DFT results

In the lab, TaAs (I41md) shows a = 3.437, c = 11.646 Å (tetragonal NbAs-type, 300 K, powder XRD). When TaAs [No. 109] is calculated with DFT (r2SCAN), the a is 3.443 Å, the lattice constant c is 11.74 Å, the mass density is 12.21 g/cc, the average nearest-neighbor distance ⟨dNN⟩ is 2.612 Å and the min. internuclear distance is 2.612 Å.